NbRu3Sn2 (space group P-3m1)
functional: GGA-PBE
cell volume per atom: 17 Å3/atom

BaMg$_{5}$Sb$_{4}$ (space group I$\bar{4}$), no spin
functional: r2SCAN+rVV10
cell volume per atom: 30 Å3/atom

CeTaO4 (space group Cmc21)
functional: GGA-PBE
cell volume per atom: 14 Å3/atom
measured: CeTaO4 (P21/c): volume 13.36 Å³/atom (diffraction)

NbRhSn (space group F-43m)
functional: r2SCAN+rVV10
cell volume per atom: 19 Å3/atom
measured: volume 19.21 Å³/atom (diffraction)

VSiN$_{2}$ (space group R$\bar{3}$m), no spin
functional: r²SCAN
cell volume per atom: 8 Å3/atom

Ca$_{2}$Ag$_{9}$Al$_{8}$ (space group R$\bar{3}$m)
functional: r²SCAN
cell volume per atom: 18 Å3/atom

vacancy-ordered double perovskite TiRb2I6
functional: r2SCAN+rVV10
cell volume per atom: 40 Å3/atom

CaGdRuH$_{6}$ (space group F$\bar{4}$3m)
functional: r²SCAN
cell volume per atom: 10 Å3/atom

CsNaCdTe$_{2}$ (space group Cccm)
functional: r2SCANh
cell volume per atom: 38 Å3/atom

manganese(III) bromide (space group R3)
functional: r2SCAN+rVV10
cell volume per atom: 27 Å3/atom

HfNb$_{3}$Ge (space group I4/mmm)
functional: r²SCAN
cell volume per atom: 18 Å3/atom

PaUTi (space group P63/mmc)
functional: r²SCAN
cell volume per atom: 20 Å3/atom

OsReCl6 (space group P-31m)
functional: r2SCAN+rVV10
cell volume per atom: 23 Å3/atom

K$_{2}$MnI$_{6}$ (space group P2$_{1}$/c)
functional: r²SCAN
cell volume per atom: 39 Å3/atom

CoFeCrS4 (space group P4122)
functional: r²SCAN
cell volume per atom: 17 Å3/atom

LiRhAl$_{2}$ (space group Fm$\bar{3}$m)
functional: GGA-PBE
cell volume per atom: 14 Å3/atom
measured: volume 13.35 Å³/atom (diffraction)

Ag$_{2}$MnV$_{2}$O$_{8}$ (space group P1)
functional: r2SCAN+U
cell volume per atom: 13 Å3/atom

AgNiF3 (space group R-3)
functional: r²SCAN
cell volume per atom: 13 Å3/atom

Nb$_{2}$MnB$_{2}$ (space group P4/mbm)
functional: r²SCAN
cell volume per atom: 12 Å3/atom

MnVF$_{6}$ (space group P2$_{1}$/c)
functional: r²SCAN
cell volume per atom: 13 Å3/atom

Cs2HgSn (space group Cmcm)
functional: GGA-PBE
cell volume per atom: 48 Å3/atom

RbTl$_{2}$IBr$_{2}$ (space group P$\bar{3}$m1)
functional: r2SCAN+rVV10
cell volume per atom: 39 Å3/atom

CoBeP (space group F$\bar{4}$3m)
functional: r²SCAN
cell volume per atom: 11 Å3/atom

BaYCuS$_{3}$ (space group Cmcm)
functional: HSE
cell volume per atom: 23 Å3/atom